With a learned potential, on a structure that the potential relaxed and DFT didn't, we obtain for Li5Mn5O12 in Cm a volume by a learned potential, on a structure that it relaxed and DFT didn't of 9.56 Å³ per atom, a formation energy by a learned potential, on a structure that it relaxed and DFT didn't of -2.031 eV per atom and an energy above rivals by a learned potential, on a structure that it relaxed and DFT didn't of 108 meV per atom.

Calculations on Ba3BiO3Br3 in Pnma with a learned potential, on a structure that the potential relaxed and DFT didn't yield a volume by a learned potential, on a structure that it relaxed and DFT didn't of 27.10 Å³ per atom, a formation energy by a learned potential, on a structure that it relaxed and DFT didn't of -2.494 eV per atom and an energy above rivals by a learned potential, on a structure that it relaxed and DFT didn't of -42 meV per atom.

With a learned potential, on a structure that the potential relaxed and DFT didn't, we obtain for Ba3Fe3Sc2O12 in R3 a volume by a learned potential, on a structure that it relaxed and DFT didn't of 12.76 Å³ per atom, a formation energy by a learned potential, on a structure that it relaxed and DFT didn't of -2.607 eV per atom and an energy above rivals by a learned potential, on a structure that it relaxed and DFT didn't of 87 meV per atom.

With a learned potential, on a structure that the potential relaxed and DFT didn't, we obtain for NaFe5O8 in F-43m a volume by a learned potential, on a structure that it relaxed and DFT didn't of 10.89 Å³ per atom, a formation energy by a learned potential, on a structure that it relaxed and DFT didn't of -1.709 eV per atom and an energy above rivals by a learned potential, on a structure that it relaxed and DFT didn't of 69 meV per atom.

Calculations on Sc2Fe in I4/mcm with a learned potential, on a structure that the potential relaxed and DFT didn't yield a volume by a learned potential, on a structure that it relaxed and DFT didn't of 19.04 Å³ per atom, a formation energy by a learned potential, on a structure that it relaxed and DFT didn't of -0.038 eV per atom and an energy above rivals by a learned potential, on a structure that it relaxed and DFT didn't of 66 meV per atom.

Calculations on K3TaTe5 in P-62m with a learned potential, on a structure that the potential relaxed and DFT didn't yield a volume by a learned potential, on a structure that it relaxed and DFT didn't of 32.83 Å³ per atom, a formation energy by a learned potential, on a structure that it relaxed and DFT didn't of -0.801 eV per atom and an energy above rivals by a learned potential, on a structure that it relaxed and DFT didn't of 20 meV per atom.

Calculations on Fe3Pd4Te in I4/mmm with a learned potential, on a structure that the potential relaxed and DFT didn't yield a volume by a learned potential, on a structure that it relaxed and DFT didn't of 14.76 Å³ per atom, a formation energy by a learned potential, on a structure that it relaxed and DFT didn't of -0.045 eV per atom and an energy above rivals by a learned potential, on a structure that it relaxed and DFT didn't of 160 meV per atom.

Calculations on Sc5In3 in R-3m with a learned potential, on a structure that the potential relaxed and DFT didn't yield a volume by a learned potential, on a structure that it relaxed and DFT didn't of 22.63 Å³ per atom, a formation energy by a learned potential, on a structure that it relaxed and DFT didn't of -0.388 eV per atom and an energy above rivals by a learned potential, on a structure that it relaxed and DFT didn't of 68 meV per atom.

With a learned potential, on a structure that the potential relaxed and DFT didn't, we obtain for Na4GeO4 in I-4 a volume by a learned potential, on a structure that it relaxed and DFT didn't of 17.43 Å³ per atom, a formation energy by a learned potential, on a structure that it relaxed and DFT didn't of -1.854 eV per atom and an energy above rivals by a learned potential, on a structure that it relaxed and DFT didn't of 125 meV per atom.

Calculations on CaSiN2 in I-42d with a learned potential, on a structure that the potential relaxed and DFT didn't yield a volume by a learned potential, on a structure that it relaxed and DFT didn't of 11.91 Å³ per atom, a formation energy by a learned potential, on a structure that it relaxed and DFT didn't of -1.372 eV per atom and an energy above rivals by a learned potential, on a structure that it relaxed and DFT didn't of -54 meV per atom. Measurements on CaSiN2 (Pbca) find a volume of 12.11 Å³/atom (150 K, diffraction).

Calculations on InRh3Se3 in R-3m with a learned potential, on a structure that the potential relaxed and DFT didn't yield a volume by a learned potential, on a structure that it relaxed and DFT didn't of 17.82 Å³ per atom, a formation energy by a learned potential, on a structure that it relaxed and DFT didn't of -0.278 eV per atom and an energy above rivals by a learned potential, on a structure that it relaxed and DFT didn't of 252 meV per atom.

Calculations on Li9Ge2 in P-1 with a learned potential, on a structure that the potential relaxed and DFT didn't yield a volume by a learned potential, on a structure that it relaxed and DFT didn't of 15.60 Å³ per atom, a formation energy by a learned potential, on a structure that it relaxed and DFT didn't of -0.287 eV per atom and an energy above rivals by a learned potential, on a structure that it relaxed and DFT didn't of 18 meV per atom.

With a learned potential, on a structure that the potential relaxed and DFT didn't, we obtain for LiTlAsF5 in P-1 a volume by a learned potential, on a structure that it relaxed and DFT didn't of 16.09 Å³ per atom, a formation energy by a learned potential, on a structure that it relaxed and DFT didn't of -2.287 eV per atom and an energy above rivals by a learned potential, on a structure that it relaxed and DFT didn't of 86 meV per atom.

Calculations on MgBe2Nb2S6 in Pm with a learned potential, on a structure that the potential relaxed and DFT didn't yield a volume by a learned potential, on a structure that it relaxed and DFT didn't of 16.49 Å³ per atom, a formation energy by a learned potential, on a structure that it relaxed and DFT didn't of -1.362 eV per atom and an energy above rivals by a learned potential, on a structure that it relaxed and DFT didn't of 41 meV per atom.

Calculations on MnSb2S4 in C2/m with a learned potential, on a structure that the potential relaxed and DFT didn't yield a volume by a learned potential, on a structure that it relaxed and DFT didn't of 23.96 Å³ per atom, a formation energy by a learned potential, on a structure that it relaxed and DFT didn't of -0.469 eV per atom and an energy above rivals by a learned potential, on a structure that it relaxed and DFT didn't of 83 meV per atom. Experiment gives MnSb2S4 (Pnma) a volume of 22.45 Å³/atom (diffraction).

With a learned potential, on a structure that the potential relaxed and DFT didn't, we obtain for Li4SbO5 in P1 a volume by a learned potential, on a structure that it relaxed and DFT didn't of 9.54 Å³ per atom, a formation energy by a learned potential, on a structure that it relaxed and DFT didn't of -1.957 eV per atom and an energy above rivals by a learned potential, on a structure that it relaxed and DFT didn't of 73 meV per atom.

Calculations on CaScON in R3m with a learned potential, on a structure that the potential relaxed and DFT didn't yield a volume by a learned potential, on a structure that it relaxed and DFT didn't of 12.54 Å³ per atom, a formation energy by a learned potential, on a structure that it relaxed and DFT didn't of -2.573 eV per atom and an energy above rivals by a learned potential, on a structure that it relaxed and DFT didn't of 138 meV per atom.

Calculations on KFeCl4 in R3 with a learned potential, on a structure that the potential relaxed and DFT didn't yield a volume by a learned potential, on a structure that it relaxed and DFT didn't of 24.56 Å³ per atom, a formation energy by a learned potential, on a structure that it relaxed and DFT didn't of -1.447 eV per atom and an energy above rivals by a learned potential, on a structure that it relaxed and DFT didn't of 82 meV per atom. As measured, KFeCl4 (P21) has a volume of 29.37 Å³/atom (293 K, diffraction).

With a learned potential, on a structure that the potential relaxed and DFT didn't, we obtain for BaCa2F6 in Immm a volume by a learned potential, on a structure that it relaxed and DFT didn't of 15.31 Å³ per atom, a formation energy by a learned potential, on a structure that it relaxed and DFT didn't of -4.190 eV per atom and an energy above rivals by a learned potential, on a structure that it relaxed and DFT didn't of 53 meV per atom.

With a learned potential, on a structure that the potential relaxed and DFT didn't, we obtain for Li7Si2AsO10 in C222 a volume by a learned potential, on a structure that it relaxed and DFT didn't of 9.82 Å³ per atom, a formation energy by a learned potential, on a structure that it relaxed and DFT didn't of -2.584 eV per atom and an energy above rivals by a learned potential, on a structure that it relaxed and DFT didn't of 31 meV per atom.

With a learned potential, on a structure that the potential relaxed and DFT didn't, we obtain for CaLuPd6Ge in R3m a volume by a learned potential, on a structure that it relaxed and DFT didn't of 17.33 Å³ per atom, a formation energy by a learned potential, on a structure that it relaxed and DFT didn't of -0.780 eV per atom and an energy above rivals by a learned potential, on a structure that it relaxed and DFT didn't of 47 meV per atom.

With a learned potential, on a structure that the potential relaxed and DFT didn't, we obtain for CaFe2B6 in Immm a volume by a learned potential, on a structure that it relaxed and DFT didn't of 8.83 Å³ per atom, a formation energy by a learned potential, on a structure that it relaxed and DFT didn't of -0.334 eV per atom and an energy above rivals by a learned potential, on a structure that it relaxed and DFT didn't of 27 meV per atom.

With a learned potential, on a structure that the potential relaxed and DFT didn't, we obtain for Li3Cu4AlSi2 in R-3m a volume by a learned potential, on a structure that it relaxed and DFT didn't of 12.44 Å³ per atom, a formation energy by a learned potential, on a structure that it relaxed and DFT didn't of -0.158 eV per atom and an energy above rivals by a learned potential, on a structure that it relaxed and DFT didn't of 65 meV per atom.

With a learned potential, on a structure that the potential relaxed and DFT didn't, we obtain for BaRh4Si4 in I422 a volume by a learned potential, on a structure that it relaxed and DFT didn't of 17.35 Å³ per atom, a formation energy by a learned potential, on a structure that it relaxed and DFT didn't of -0.665 eV per atom and an energy above rivals by a learned potential, on a structure that it relaxed and DFT didn't of 189 meV per atom.